Simulation summary

Mo2Nb2S7Se (P3m1, no. 156), neutral point defect V_S (site 7 of 7), 36 atoms/cell
functional: TM
DOS within ~0.4 eV of EF: 0.385 states/eV per atom

alpha-nickel molybdate
functional: DFT-LDA
calculated widest DOS gap near the Fermi level EF: 0.569 eV
calculated highest occupied to lowest unoccupied eigenvalue gap: 0.569 eV
measured: band gap = 2.2 eV

ordered In0.5Al0.5P (Cm, no. 8)
functional: evGW@r2SCAN
calculated Eg: 2.1 eV
measured: In0.5Al0.5P (alloy, F-43m): smallest direct gap = 2.61 eV (film, 6e+17 carriers per cm³, p-type cladding layer in laser structure, photoreflectance)

Mg5S3SeTe (Imm2, no. 44)
functional: HSE
calculated Eg: 1.6 eV

Ba4Pd2STe (Imma, no. 74)
functional: r²SCAN
average electron effective mass: 0.63 m0

MnO5Se2(001) slab (C2/c, no. 15), slab thickness = 12.7 Å
functional: DFT-LDA
remark: doubtful: it includes the strain energy of another functional's geometry
surface energy: 0.4 J m⁻²

La3Ni8Sn (Cm, no. 8), neutral point defect V_Ni (site 1 of 4), 36-atom supercell, referenced to the pure elements
functional: HSE
remark: doubtful: it includes the strain energy of another functional's geometry
energy of formation: -0.9 eV

Co4Fe (R-3m, no. 166)
functional: MEAM (force field)
min. optical phonon freq. at Γ (imag. as negative): 192.9 cm-1

PtSi3Y2 (P6/mmm, no. 191), point defect Co_Pt, 1-in-4 replacement
functional: DFT-LDA
substitution energy E_sub: 1.1 eV

CuNiRu2 (P4/mmm, no. 123), point defect Mn_Cu, 1-in-9 replacement
functional: r²SCAN
DOS within ~0.4 eV of EF: 1.147 states/eV per atom
spin polarisation in the vicinity of the Fermi level: 4.69 %
largest local spin magnetic moment μ_spin: 3.488 Bohr magnetons

orthorhombic ZnSiN2 (Pna21), Ta substituting for Zn, 1 in 8
functional: GGA-PBEsol
remark: doubtful
total spin moment per cell: 1.074 Bohr magnetons
largest local spin magnetic moment μ_spin: 0.412 Bohr magnetons

Cl2Mn2S (C2/m, no. 12), neutral point defect S_Mn, 30 atoms/cell
functional: HSE
calculated widest DOS gap near the Fermi level EF: 1.770 eV
calculated highest occupied to lowest unoccupied eigenvalue gap: 0.515 eV
total spin moment per cell: 5 Bohr magnetons
largest local spin magnetic moment μ_spin: 4.516 Bohr magnetons

Ga3LaRh (I4mm, no. 107)
functional: r²SCAN
DOS within ~0.2 eV of EF: 0.561 states/eV per atom

Al4CoCuRu2(110) slab (P4mm, no. 99), slab thickness = 4.2 Å
functional: HSE
DOS within ~0.2 eV of EF: 0.346 states/eV per atom
spin polarisation in the vicinity of the Fermi level: -2.99 %
largest local spin magnetic moment μ_spin: 1.736 Bohr magnetons

Cd2Pb4S3Se3 (C2/m, no. 12)
functional: r2SCAN+rVV10+SOC
average electron effective mass: 0.20 m0

LaSiZr (P4/nmm, no. 129), point defect Nb_Zr, 1-in-8 replacement
functional: GGA-PBEsol
substitution energy E_sub: 0.2 eV

ordered Mg0.5Zn0.5S(010) slab (Pnma, no. 62), slab thickness = 3.7 Å
functional: SevenNet-0 (machine-learned potential)
remark: doubtful: the cells may differ in a second way, such as a distortion that only some of them made, so their differences needn't come from the stated change
surface energy: 0.4 J m⁻²

CsLi3Ta2Nb2S12 (C2/m)
functional: MACE-MPA-0 (machine-learned potential)
remark: doubtful: the cell and its end members may not have kept one structure
ΔH_mix relative to CsLi3Ta4S12 (Im-3) and CsLi3Nb4S12 (Im-3): 1.804 meV atom⁻¹

hafnium disulphide, point defect Ti_Hf in a sheet, x_Ti = 11.1%
functional: sX-LDA
CBM depth below vacuum: 5.4 eV

PbSe2Sr (R-3m, no. 166)
functional: HSE
V/N: 30 Å³ per atom

OSc6Zr2(100) slab (C2/m, no. 12), slab thickness = 17.4 Å
functional: GGA-PBEsol
work function: 3.4 eV

Co2B (I4/mcm)
functional: HSE
remark: doubtful: the cells may be in different spin or electronic states, so their differences needn't come from the stated change
DOS within ~0.4 eV of EF: 0.236 states/eV per atom
spin polarisation in the vicinity of the Fermi level: -23.76 %
largest local spin magnetic moment μ_spin: 1.673 Bohr magnetons
measured: ordered moment = 0.8 μB (tetragonal CuAl2-type, for Co)

MoRh2 (Cmcm, no. 63), neutral point defect V_Rh (next to 6 Mo and 6 Rh), 36 atoms/cell
functional: HSE
DOS within ~0.4 eV of EF: 0.577 states/eV per atom

ordered NiSe1.5S0.5 (C2/m, no. 12), ultrathin sheet, layer count 2
functional: MS0
work function: 5.0 eV